DFT results

| Crystal | Space group | System | Theory | Remark | Result | measured |
|---|---|---|---|---|---|---|
| PbHF | No. 216 | - | PBEsol | - | frequency of the lowest Γ-point optical mode (negative values denote imaginary frequencies) 116.6 cm^-1 | - |
| ZrSi2 (zirconium disilicide) | No. 70 | - | PBEsol | doubtful: it includes the strain energy of another functional's geometry | total energy with respect to the Cmcm structure 91.99 meV/atom | - |
| CoFe | No. 141 | - | PBEsol | - | electronic DOS in a window of about ±0.2 eV centered on the Fermi energy 1.191 states/eV per atom; degree of spin polarisation around EF -38.76 %; largest on-site spin moment 2.439 μB | Fe0.5Co0.5 (alloy): ordered moment 2.9 μB (for Fe, neutron diffraction) |
| Y6InGaN8 | C2/m | +1.6% uniaxial strain along [010] | LDA | - | cell volume per atom 13.3 Å^3/atom | - |
| FePSe3 | No. 148 | -3.6% biaxial strain in the (0001) plane | PBE+D3(BJ) | doubtful | cell volume per atom 18.5 Å^3/atom | unstrained FePSe3 (R3): volume 22.43 Å³/atom (diffraction) |
| Co4Cu | No. 8 | -3% uniaxial strain along [100], other dimensions held | PBEsol | - | calculated bandgap energy 0.00 eV | - |
| NbSnSe2Te2 | No. 10 | -4.5% biaxial strain in the (001) plane | r2SCAN | - | electronic DOS in a window of about ±0.2 eV centered on the Fermi energy 0.383 states/eV per atom | - |
| Hf3Ti5N8 | No. 47 | +0.8% uniaxial strain along [100] | PET-OMAD-S (machine-learned potential) | - | E_strained − E_unstrained 1.066 meV/atom; σ (uniaxial, tension positive) 4.133 GPa | - |
| Lu2GaAlO6 | R3 | - | HSE03 | - | calculated bandgap energy 5.16 eV | - |
| TiTaAl2 | No. 65 | - | MS2 | - | E_form -0.33 eV/atom | - |
| Mn7SnO12 | No. 148 | - | PBE+U | - | cell parameter a 10.68 angstrom; c-axis lattice parameter 6.526 angstrom | - |
| HfCoSi | No. 216 | - | revPBE | - | magnetization M 0.27 Bohr magnetons per atom | - |
| Pb2ZnO3 | No. 71 | - | PBE | - | cell volume per atom 16.1 Å^3/atom | - |
| K2TeOF4 | No. 63 | at 5 GPa | r2SCAN | - | cell volume per atom 15.1 Å^3/atom | K2TeOF4 (Cmcm) at ambient pressure: volume 17.95 Å³/atom (diffraction) |
| Al4P2AsSb | No. 25 | at 1.5 GPa | PBE | - | frequency of the lowest Γ-point optical mode (negative values denote imaginary frequencies) 69.40 cm^-1 | - |
| Pb2HgS2Te | No. 156 | - | PBE+D3(BJ) | - | second-order elastic constant C44 13.25 GPa; ν_VRH 0.378; longitudinal acoustic velocity (polycrystalline average) 2.213 km/s; aggregate shear-wave velocity VS 0.980 km/s; elastic-constant Debye temperature TD 105.8 K | - |
| Sr2Bi2Se5 | No. 164 | - | r2SCAN+rVV10 | - | harmonic mean of the directional hole effective masses 0.454 m_e | - |
| Ga2AlN3 | No. 71 | +1% uniaxial strain along [001] | LDA | - | cell volume per atom 8.9 Å^3/atom | - |
| Pt6Au5Zn | No. 187 | -1.6% biaxial strain in the (10-10) plane | PBEsol | - | electronic DOS in a window of about ±0.4 eV centered on the Fermi energy 0.541 states/eV per atom; E_strained − E_unstrained 8.546 meV/atom; avg. in-plane stress (+ = tension) -5.617 GPa | - |
| Na2PdC2 | No. 164 | -1.2% biaxial strain in the (0001) plane | PBEsol | - | frequency of the lowest Γ-point optical mode (negative values denote imaginary frequencies) 89.97 cm^-1 | - |
| HfTiS4 | No. 119 | +0.5% biaxial strain in the (100) plane | r2SCAN | - | cell volume per atom 22.0 Å^3/atom | - |
| Zn2HfSnO6 | No. 146 | - | PBE | - | cell parameter a 5.340 angstrom; c-axis lattice parameter 14.41 angstrom; mass density 7.335 g cm⁻³; mean nearest-neighbour (NN) spacing 2.005 angstrom | - |
| alpha-copper indium diselenide | - | - | AM05 | - | calculated bandgap energy 0.00 eV | band gap 1.06 eV |
| AlGaAs2 | No. 115 | - | PBEsol | doubtful | low-frequency dielectric constant 13.7 | - |
| SnPbSeTe | No. 8 | - | PBEsol | - | mass density 7.473 g cm⁻³; mean nearest-neighbour (NN) spacing 3.009 angstrom; cell parameter a 14.54 angstrom; unit-cell edge length b 4.373 angstrom; c-axis lattice parameter 7.548 angstrom; β angle of the conventional unit cell 99.62 ° | - |
| MgSnO3 | R3c | at 5 GPa | PBEsol | - | cell volume per atom 10.9 Å^3/atom | - |
| Ag4PdCuSn2 | Pm | - | PET-OMat-S (machine-learned potential) | without LO-TO splitting | highest optical phonon frequency at Γ 160 cm^-1 | - |
| SnGe3S4 | No. 6 | - | rev-vdW-DF2 | - | harmonic mean of the directional hole effective masses 0.443 m_e | - |
| Al2AsSb | No. 25 | - | SevenNet-0+D3(BJ) (machine-learned potential) | - | bulk elastic modulus 62 GPa | - |
| Pb2NbSnO6 | No. 123 | at 15 GPa | PBE | - | cell parameter a 4.014 angstrom; c-axis lattice parameter 7.980 angstrom; mass density 9.324 g cm⁻³; mean nearest-neighbour (NN) spacing 2.155 angstrom; average nearest-neighbor distance at the 6-coordinate Nb site 1.990 angstrom | - |
| NbW2MoS8 | No. 156 | -0.8% biaxial strain in the (0001) plane | GFN1-xTB (tight binding) | - | electronic DOS in a window of about ±0.4 eV centered on the Fermi energy 0.256 states/eV per atom; E_strained − E_unstrained 1.280 meV/atom; avg. in-plane stress (+ = tension) -1.635 GPa | - |
| PbGeO2 | No. 129 | - | MACE-MPA-0 (machine-learned potential) | doubtful: it includes the strain energy of another functional's geometry | E_form -1.14 eV/atom | - |